Calculated properties

According to DSH, C16H4Cl4N4 in #2 (at 2 gigapascals) has a calculated band-gap energy of 2.89 eV.

Experimentally, Ca2Nb2O7 (Pna21) has a volume of 12.72 Å³/atom (diffraction). At the MACE-MPA-0 (machine-learned potential) level, calcium pyroniobate in #12 shows a volume of 16.7 Å³ per atom.

According to HSE06, ScLiK2Br6 in #124 has a photon energy at which the absorption coefficient reaches 10 μm⁻¹ of 4.037 eV, a reflectance (589 nm) of 9.317 %, an index of refraction at 589 nm of 1.879, an extinction coefficient at 589 nm of 0.000, an index of refraction at 193 nm of 1.729 and an extinction coefficient at 193 nm of 0.361.

At the r2SCAN-L level, Ag2HgMg3 in #123 shows a reflectance (589 nm) of 86.27 %, an index of refraction at 589 nm of 0.971, an index of refraction at 193 nm of 0.508 and an extinction coefficient at 193 nm of 1.316.